rev-vdW-DF2 run on K4H3(OH) [Amm2] finished: magnetization M = 0.00 μB per atom
an independent-particle absorption spectrum (r2SCAN, shifted to HSE06's gap) run on V2Pt3Se8 [Pbam] finished: ε∞ (IPA) = 16.00, long-wavelength birefringence in the independent-particle approximation = 0.040, static refractive index in the independent-particle approximation = 4.00, difference in optical absorption threshold between polarizations = 0.20 eV, theoretical energy of the absorption threshold above the fundamental gap = 0.10 eV
r2SCAN, averaged at 300 K run on scheelite-type V2ThPbO8 [I-4] finished: avg. mh* = 1.58 m_e
HSE run on thiogallate-type Al2CdS4 finished: theoretical band gap Eg = 3.92 eV [measured: optical gap 3.94 eV (assuming a direct transition, at 85 K, from optical transmittance and reflectance, on a single crystal)]
r²SCAN run on PtLi2Si [P42/mmc] finished: imaginary part of the interband dielectric function averaged over 800–2500 nm = 21.6, mean absorption cross section per unit volume of a small sphere in water at wavelengths from 700 to 1350 nm = 6.7 μm² per μm³, mean absorption cross section per unit volume of a small sphere in water at wavelengths from 400 to 700 nm = 19.1 μm² per μm³
r²SCAN run on Th3Ru [C2/m] finished: imaginary part of the interband dielectric function averaged over 800–2500 nm = 74.1, mean absorption cross section per unit volume of a small sphere in water at wavelengths from 700 to 1350 nm = 2.8 μm² per μm³, mean absorption cross section per unit volume of a small sphere in water at wavelengths from 400 to 700 nm = 12.1 μm² per μm³
r2SCAN+rVV10 run on TaHg4Cl6 [C2/m] finished: second-highest principal plasma energy divided by the highest = 0.33
r²SCAN run on CdHg2PdLi4 [R-3m] finished: magnetization M = 0.00 μB per atom
r²SCAN run on RhRu2TcB6 [P3m1] finished: formation energy per atom = -0.36 eV atom⁻¹
r2SCAN+rVV10 run on ZrInCl4F [C2/m] finished: formation energy per atom = -2.18 eV atom⁻¹
PBEsol, quasi-harmonic to first order run on double perovskite TaDyBa2O6 [I4/m] finished: average linear thermal expansion coefficient at 300 K (PBEsol) = 9.5 ppm/°C, average Grüneisen parameter at 300 K (PBEsol) = 1.75, αa at 300 K (PBEsol) = 17.7 ppm/°C, CTE along b at 300 K (PBEsol) = 17.7 ppm/°C, αc (300 K, PBEsol) = -6.9 ppm/°C
HSE run on AlGaO3 [R3c] finished: theoretical min. direct gap = 5.97 eV [measured: AlGaO3 (alloy, R-3c): band gap 6.45 eV (film, XPS energy-loss onset)]
r²SCAN run on UCs2O2Br4 [C2/m] finished: formation energy per atom = -2.30 eV atom⁻¹
r²SCAN run on NbBO4 [I41/a] finished: formation energy per atom = -2.60 eV atom⁻¹
r2SCAN+rVV10 run on BeSb2 [I41/amd] finished: D_calc = 5.42 g/cm^3, cohesion energy = 3.15 eV atom⁻¹, electronic DOS g(EF) = 0.028 per eV per atom
r²SCAN run on Pt3TiSc2 [P4/mmm] finished: magnetization M = 0.00 μB per atom
r2SCAN+D4 run on CuHgSCl [Pmc21] finished: formation energy per atom = -0.50 eV atom⁻¹
TASK run on Ag2GeWO6 [R-3] finished: theoretical smallest vertical gap minus fundamental gap at the TASK level = 0.04 eV
r²SCAN run on AlO2H [Pmn21] finished: max. k_t² = 10.4 %, maximum longitudinal piezoelectric coefficient d33 = 5.6 pC/N, piezoelectric coefficient e33 along the direction of its maximum = 1.95 C/m2, max. clamped-film piezoelectric constant e31,f = 1.28 C/m2, largest g33 over all crystal orientations = 55.6 mV m/N, maximum energy harvesting figure of merit e31,f²/ε = 17.6 GPa
r2SCAN, for the best-conducting or the mean polarisation run on In9HgNi2 [P6/mmm] finished: lowest plasmon excitation energy (polarization-averaged or polarized along the best-conducting direction) = 11.90 eV
r²SCAN run on HgAcLi12 [Fm-3c] finished: mean atomic volume = 22.4 Å³ per atom
HSE run on CuY2KS4 [Cmcm] finished: theoretical band gap Eg = 1.94 eV
r²SCAN run on NbCsSe2 [P63/mmc] finished: mean atomic volume = 25.5 Å³ per atom
r2SCAN+rVV10 run on AlNaS2 [I4/mcm] (remark: without LO-TO splitting) finished: top zone-centre optical mode = 503 cm⁻¹